formula & space group & case & functional & remark & result & experiment \\
\hline
cubic Zr4CN3 & Pm-3m, no. 221 & (001) in-plane biaxial strain of +2.4% & GGA-PBEsol & - & average DOS within approximately ±0.2 eV of the Fermi level 0.300 states/eV per atom; energy relative to the unstrained structure 25.44 meV atom⁻¹; avg. in-plane stress (+ = tension) 13.29 GPa & - \\
TiPd austenite & - & - & r²SCAN & - & average DOS within approximately ±0.2 eV of the Fermi level 1.487 states/eV per atom; mean Fermi velocity ⟨vF⟩ 3.623 10⁵ m/s & - \\
Pt & - & - & revPBE & - & average DOS within approximately ±0.2 eV of the Fermi level 1.933 states/eV per atom; mean Fermi velocity ⟨vF⟩ 3.971 10⁵ m/s & - \\
tetragonal Mo-Co compound Mo2Co & I4/mcm, no. 140 & - & GGA-PBE & - & average DOS within approximately ±0.2 eV of the Fermi level 1.054 states/eV per atom & - \\
rhombohedral Zr2W2C3 (zirconium tungsten carbide) & R3m, no. 160 & (0001)-plane biaxial strain: +1%, cell clamped out of plane & r²SCAN & - & average DOS within approximately ±0.2 eV of the Fermi level 0.436 states/eV per atom; energy relative to the unstrained structure 4.676 meV atom⁻¹; avg. in-plane stress (+ = tension) 5.698 GPa & - \\
tetragonal Ba2HfRuO6 (barium hafnium ruthenium oxide) & P4/mmm, no. 123 & (001) in-plane biaxial strain of -0.8% & DFT-LDA & not the ground state & average DOS within approximately ±0.2 eV of the Fermi level 0.451 states/eV per atom; spin polarization P close to the Fermi level 2.22 %; highest spin magnetic moment among all atomic sites 0.072 Bohr magnetons & - \\
RuCoNiSi6 & P3m1 & +1.5% biaxial strain in the (0001) plane & DFT-LDA & - & average DOS within approximately ±0.2 eV of the Fermi level 0.343 states/eV per atom & - \\
WMoN2 & P-3m1 & - & GGA-PBE & - & average DOS within approximately ±0.2 eV of the Fermi level 0.437 states/eV per atom; mean Fermi velocity ⟨vF⟩ 7.352 10⁵ m/s & - \\
ZrCuInBi & P4/nmm & +2% biaxial strain in the (001) plane & GGA-PBE & - & average DOS within approximately ±0.2 eV of the Fermi level 0.491 states/eV per atom; energy relative to the unstrained structure 6.309 meV atom⁻¹ & - \\
rock-salt ZrN & Fm-3m & - & GGA-PBEsol & - & average DOS within approximately ±0.2 eV of the Fermi level 0.327 states/eV per atom; mean Fermi velocity ⟨vF⟩ 10.35 10⁵ m/s; Drude ħω_p (rms average over x, y and z) 8.960 eV; product of resistivity and electron mean free path, averaged over directions 6.551 10⁻¹⁶ Ω m² & ZrN (Fm-3m): plasma energy 8.08 eV (film, Drude-Lorentz fit to a published dielectric function) \\
cubic Ag-Cd-Pb compound Ag2CdPb & Fm-3m, no. 225 & - & DFT-LDA & - & average DOS within approximately ±0.2 eV of the Fermi level 0.317 states/eV per atom; mean Fermi velocity ⟨vF⟩ 11.77 10⁵ m/s & - \\
monoclinic GaInAsSb & C2/m, no. 12 & - & GGA-PBE & - & average DOS within approximately ±0.2 eV of the Fermi level 0.376 states/eV per atom; mean Fermi velocity ⟨vF⟩ 10.42 10⁵ m/s & - \\
orthorhombic Co-Ag-Cu compound CoAg2Cu & Ama2, no. 40 & - & GGA-PBE & - & average DOS within approximately ±0.2 eV of the Fermi level 0.732 states/eV per atom; spin polarization P close to the Fermi level -57.40 %; highest spin magnetic moment among all atomic sites 1.583 Bohr magnetons & - \\
trigonal Si2CGe & P3m1, no. 156 & - & GFN1-xTB (tight binding) & - & average DOS within approximately ±0.2 eV of the Fermi level 0.158 states/eV per atom; mean Fermi velocity ⟨vF⟩ 2.897 10⁵ m/s & - \\
hexagonal ZrS (zirconium sulfide) & P63/mmc, no. 194 & - & r²SCAN & - & average DOS within approximately ±0.2 eV of the Fermi level 0.390 states/eV per atom; mean Fermi velocity ⟨vF⟩ 3.868 10⁵ m/s & - \\
monoclinic FeBi2SnO6 (iron bismuth tin oxide) & Cm, no. 8 & - & GGA-PBE & not the ground state & average DOS within approximately ±0.2 eV of the Fermi level 0.184 states/eV per atom; spin polarization P close to the Fermi level -76.25 %; highest spin magnetic moment among all atomic sites 3.276 Bohr magnetons & - \\
trigonal HfTa2N3 (hafnium tantalum nitride) & P-3m1, no. 164 & - & GGA-PBE & - & average DOS within approximately ±0.2 eV of the Fermi level 0.368 states/eV per atom & - \\
hexagonal Ni2In & P63/mmc & at 4 GPa & GGA-PBE & doubtful & average DOS within approximately ±0.2 eV of the Fermi level 0.637 states/eV per atom & - \\
fluorite-type PtAl2 & Fm-3m & - & GGA-PBEsol & - & average DOS within approximately ±0.2 eV of the Fermi level 0.392 states/eV per atom; mean Fermi velocity ⟨vF⟩ 9.924 10⁵ m/s; shear modulus (VRH average) 41.78 GPa; modulus of elasticity (Hill average) 114.0 GPa; elastic constant C11 186.8 GPa; elastic constant C12 116.0 GPa & - \\
hexagonal TaSnTe4 (tantalum tin telluride) & P-6m2, no. 187 & +4.5% [11-20]/[0001] shear strain & rev-vdW-DF2 & - & average DOS within approximately ±0.2 eV of the Fermi level 0.834 states/eV per atom; energy relative to the unstrained structure 0.280 meV atom⁻¹; shearing stress 0.071 GPa & - \\
CsCl-type LuAu & - & (111) in-plane biaxial strain of -1% & SCAN & - & average DOS within approximately ±0.2 eV of the Fermi level 0.424 states/eV per atom; mean Fermi velocity ⟨vF⟩ 8.324 10⁵ m/s; energy relative to the unstrained structure 3.121 meV atom⁻¹; avg. in-plane stress (+ = tension) -2.013 GPa & - \\
Fe2Pt3 & R-3m & -1% biaxial strain in the (0001) plane & DFT-LDA & - & average DOS within approximately ±0.2 eV of the Fermi level 1.290 states/eV per atom; spin polarization P close to the Fermi level -26.93 %; highest spin magnetic moment among all atomic sites 2.616 Bohr magnetons; energy relative to the unstrained structure 4.615 meV atom⁻¹; avg. in-plane stress (+ = tension) -2.131 GPa & - \\
rhombohedral Sc2TeSe & R-3m, no. 166 & - & GGA-PBE & - & average DOS within approximately ±0.2 eV of the Fermi level 0.559 states/eV per atom & - \\
rhombohedral SnSiGe2 & R-3m, no. 166 & (0001) in-plane biaxial strain of +1.5% & GGA-PBE & - & average DOS within approximately ±0.2 eV of the Fermi level 0.163 states/eV per atom; energy relative to the unstrained structure 3.637 meV atom⁻¹; avg. in-plane stress (+ = tension) 1.506 GPa & - \\